Sc2Al [P6_3/mmc, No. 194] | PBE+D3 | enthalpy of formation: -0.36 eV/atom
SmAlO3 perovskite | DFT (PBE) | incompressibility: 179 GPa; vs experimental value: bulk modulus = 198 GPa (orthorhombic perovskite, Brillouin scattering)
C14 CaMg2 | DFT (r2SCAN) | a-axis length: 6.232 angstrom | lattice parameter c: 10.083 angstrom; vs experimental value: a = 6.239, c = 10.146 Å (hexagonal)
L12 Pd3Sn | MS2 | a-axis length: 3.989 angstrom; vs experimental value: a = 3.976 Å (single crystal, powder X-ray diffraction)
SrAl2O4 [P2_1, No. 4] | HSE06+D3 | a-axis length: 5.130 angstrom | unit-cell parameter b: 8.721 angstrom | lattice parameter c: 8.342 angstrom | angle β between lattice vectors a and c: 93.59 deg; vs experimental value: a = 8.444, b = 8.822, c = 5.16 Å (298 K, powder diffraction, on the paper's own axes)
CdSb [Pbca] | PBE0 | elastic stiffness c33: 75.2 GPa | elastic stiffness c44: 17.0 GPa | elastic stiffness c66: 25.1 GPa
Sr2CuO2Cl2 [I4/mmm, No. 139] | r²SCAN0 | mean atomic volume: 17.5 Å3/atom; vs experimental value: volume = 17.63 Å³/atom (diffraction)
Ca2InNbO6 [P21/c] | revPBE+D3 | a-axis length: 5.518 angstrom | unit-cell parameter b: 5.737 angstrom | lattice parameter c: 9.678 angstrom | angle β between lattice vectors a and c: 124.93 deg
B1 RbF | DFT (r2SCAN) | a-axis length: 5.640 angstrom; vs experimental value: a = 5.652 Å (fcc, 298 K)
FeOCl [Pmmn] | revPBE (remark: it relaxed far from the starting structure) | enthalpy of formation: -0.97 eV/atom; vs experimental value: formation enthalpy = -411 kJ/mol (powder, 298.15 K, HCl solution calorimetry)
L21 Ni2NbSn | AM05 | a-axis length: 6.111 angstrom; vs experimental value: a = 6.157 Å (experimental value quoted from Waki et al.)
Rb2TeI6 [Fm-3m], on the r2SCAN+rVV10 structure | GLLB-SC | calculated smallest direct gap: 2.46 eV
rutile CrO2 [P42/mnm] | SCAN | magnetic moment per atom: 0.67 Bohr magnetons per atom; vs experimental value: saturation moment per atom = 0.677 μB
β-SrCN2 [R-3m, No. 166] | MS2 | enthalpy of formation: -0.81 eV/atom; vs experimental value: SrCN2 (phase not stated): formation enthalpy = -72.5 kcal/mol (298 K)
Cs2HfF6 [P-3m1, No. 164] | hybrid DFT (HSE06) (remark: the highest of several in any direction) | ωLO(Γ): 526 1/cm
stannite-type Cu2ZnGeSe4 | r²SCAN+D4 | mean atomic volume: 21.5 Å3/atom; vs experimental value: volume = 21.73 Å³/atom (diffraction)
Cr5Ge3 [I4/mcm] | HSEsol | mean atomic volume: 15.1 Å3/atom
CrS [C2/c, No. 15] | OFR2 | enthalpy of formation: -0.63 eV/atom; vs experimental value: formation enthalpy = -155.65 kJ/mol (monoclinic, 298 K)
rock-salt NiO | revTPSS | TO phonon frequency at Γ: 389 1/cm; vs experimental value: zone-centre TO phonon = 401 cm⁻¹ (298 K, infrared absorption)
TbVO4 [I41/amd] | BLYP | incompressibility: 120 GPa; vs experimental value: bulk modulus = 122 GPa (zircon, powder, 300 K, high-pressure synchrotron XRD)
inverse spinel CoGa2O4 [Imma, No. 74] | rev-vdW-DF2 | a-axis length: 5.742 angstrom | unit-cell parameter b: 5.986 angstrom | lattice parameter c: 8.465 angstrom
zincochromite (ZnCr2O4) | hybrid DFT (HSE06) | spin moment per Cr atom: 2.45 μ_B
Magnéli phase V5O9 [P-1] | vdW-DF3-opt2 | mean atomic volume: 9.9 Å3/atom; vs experimental value: volume = 9.99 Å³/atom (diffraction)
chalcopyrite ZnSiAs2 | DFT (LDA) | mean atomic volume: 20.7 Å3/atom
zircon-type YVO4 | r²SCAN0 | ε∞: 3.61
CrCl2 [Pnnm, No. 58] | revPBE (remark: it relaxed far from the starting structure) | spin moment per Cr atom: 3.33 μ_B; vs experimental value: ordered moment = 3.86 μB (distorted rutile, for Cr)
perite PbBiO2Cl | rVV10 | calculated smallest direct gap: 1.96 eV; vs experimental value: optical gap = 2.45 eV (at an unstated temperature, by diffuse reflectance, on a powder)
delta-MoN [P6_3mc, No. 186] | hybrid DFT (HSE06) | calculated band-gap energy: 0.00 eV; vs experimental value: band gap = 0 eV (a metal, no gap)
Ba3Ho2P4S16 [Pbcn], on the r2SCAN structure | r²SCANh (remark: 4f levels left out) | calculated smallest direct gap: 3.39 eV
Na3Sn2ClF6 [R-3c, No. 167] | DFT (PBEsol) | a-axis length: 5.716 angstrom | lattice parameter c: 43.023 angstrom; vs experimental value: a = 5.741, c = 43.503 Å (296 K, X-ray diffraction)
alpha-ZrSi [Pnma, No. 62] | RPBE | enthalpy of formation: -0.91 eV/atom; vs experimental value: formation enthalpy = -35.3 kcal/mol (B27, 298 K)
defect chalcopyrite CdIn2Te4 [I-4, No. 82] | optB88-vdW | a-axis length: 6.335 angstrom | lattice parameter c: 12.626 angstrom; vs experimental value: a = 6.205, c = 12.4 Å (thiogallate)